| compound | symmetry | system | functional | remark | result | expt. |
|---|---|---|---|---|---|---|
| trigonal RhPd2 | P-3m1, trigonal | (0001) slab, 13.5 Å thick layer | GGA-PBEsol | - | surface energy per unit area 1.70 J/m^2 | - |
| TiPt2TeSSe4 | - | sheet | r²SCAN | doubtful: the gap is so narrow that the bands may be inverted | directionally averaged hole effective mass (harmonic mean) 0.138 m₀ | - |
| tetragonal RhNiAs | P4/nmm, tetragonal | (100) slab, 5.3 Å thick layer | GGA-PBEsol | - | vacuum work function 4.95 eV | - |
| tetragonal Sr2ZrTiO6 | I4/m, tetragonal | - | GGA-PBEsol | - | ρ 5.340 g/cm^3; mean nearest-neighbour distance 2.099 angstrom; lattice parameter a 5.619 angstrom; unit-cell edge length c 8.085 angstrom; average distance d_avg from Ti to the 6 nearest atoms 1.961 angstrom; average distance d_avg from Zr to the 6 nearest atoms 2.078 angstrom | - |
| B27 TiSi | - | (010) slab, 3.6 Å thick layer | GGA-PBE | - | vacuum work function 4.25 eV | - |
| diamond cubic Si | - | (001) slab, H-passivated thin film, t = 6.8 Å | HSE | - | electron affinity 3.34 eV | - |
| trigonal CaBe2CS | P3m1, trigonal | - | GGA-PBE | - | directionally averaged hole effective mass (harmonic mean) 0.500 m₀; Hill shear modulus 68.66 GPa; VRH Young's modulus 165.3 GPa; stiffness matrix element C11 192.1 GPa; stiffness matrix element C12 45.98 GPa | - |
| triclinic SiGe | P1, triclinic | - | GGA-PBEsol | - | lattice parameter a 3.932 angstrom; b 6.802 angstrom; unit-cell edge length c 6.802 angstrom | - |
| rhombohedral GaAlO3 | R32, rhombohedral | substitutional phosphorus impurity at the oxygen site (site 1 of 2), 1 out of 24 | HSE06@PBE | doubtful | theoretical largest gap near EF 1.851 eV | GaAlO3 (alloy, R-3c): band gap = 6.45 eV (film, XPS energy-loss onset) |
| wurtzite AlN | P6_3mc, hexagonal | (10-10) slab, 5.4 Å thick layer | GGA-PBEsol | doubtful: it includes the strain energy of another functional's geometry | surface energy per unit area 2.15 J/m^2 | - |
| rhombohedral ScGaAl2O6 | R3, rhombohedral | - | GGA-PBE | - | volume 9.8 A^3/atom | - |
| orthorhombic Sn2Si5Ge7 | Imm2, orthorhombic | neutral tin monovacancy, relative to the pure elements, supercell of 28 atoms | DFT-LDA | doubtful: it includes the strain energy of another functional's geometry | defect formation energy 2.86 eV | - |
| trigonal HfTaNb2N4 | P3m1, trigonal | substitutional sulfur impurity at the nitrogen site (next to 3 Hf and 3 Nb), 1 out of 16 | MACE-MPA-0 (machine-learned potential) | - | substitution energy 2.85 eV | - |
| hexagonal NaAuSe | P6_3/mmc, hexagonal | (11-20) slab, 6.6 Å thick layer | revPBE+D3 | - | electron affinity 3.31 eV | - |
| zincospiroffite (Zn2Te3O8) | - | - | SCAN | doubtful: it includes the strain energy of another functional's geometry | ΔEf -1.34 eV per atom | formation enthalpy = -1722 kJ/mol (powder, 298.15 K, acid-solution calorimetry in 5 N HCl) |
| rhombohedral GeSb2Se2Te2 | R3m, rhombohedral | substitutional cadmium impurity at the antimony site (next to 6 Se), 1 out of 8 | r²SCAN | doubtful: it includes the strain energy of another functional's geometry | substitution energy -0.92 eV | - |
| trigonal LiAlS2 | P3m1, trigonal | substitutional cadmium impurity at the aluminum site, 1 out of 9 | GGA-PBEsol | - | lattice parameter a 3.759 angstrom; unit-cell edge length c 6.520 angstrom; ⟨d⟩ from the doped site to its 4 NNs 2.548 angstrom; ΔV/V (per-atom volumes) 1.226 % | - |
| willemite-II Si3N4 | I-43d | neutral N vacancy, 28-atom cell | PBEsol+D3 | - | total spin magnetic moment of the cell 1 μ_B; largest on-site spin moment 0.202 μ_B | - |
| SnHf2O6 | C222 | - | GGA-PBEsol | - | lattice parameter a 6.112 angstrom; b 10.64 angstrom; unit-cell edge length c 6.723 angstrom; ρ 4.343 g/cm^3; mean nearest-neighbour distance 1.936 angstrom; average distance d_avg from Sn to the 4 nearest atoms 1.930 angstrom | - |
| HfSnSi2O8 | Cmm2 | - | HSE06@PBE | - | theoretical largest gap near EF 4.287 eV; theoretical electronic gap between occupied and empty levels 4.287 eV | - |
| tetragonal MgHg4S5 | I-4m2, tetragonal | (100) slab, 8.3 Å thick layer | PBE+D3 | - | ionization potential (IP) 5.51 eV | - |
| rosiaite-type SrSb2O6 | - | neutral oxygen monovacancy, supercell size: 27 atoms | GGA-PBE | - | theoretical largest gap near EF 1.682 eV; theoretical electronic gap between occupied and empty levels 1.682 eV | undoped SrSb2O6 (P-31m): band gap = 5.0 eV (powder, optical) |
| tetragonal CoAgAl2 | P4/mmm, tetragonal | - | DFT-LDA | - | total magnetic moment per atom 0.09 μB/atom | - |
| rhombohedral Al2CS | R3m, rhombohedral | (11-20) slab, 6.9 Å thick layer | GGA-PBE | - | surface energy per unit area 1.17 J/m^2 | - |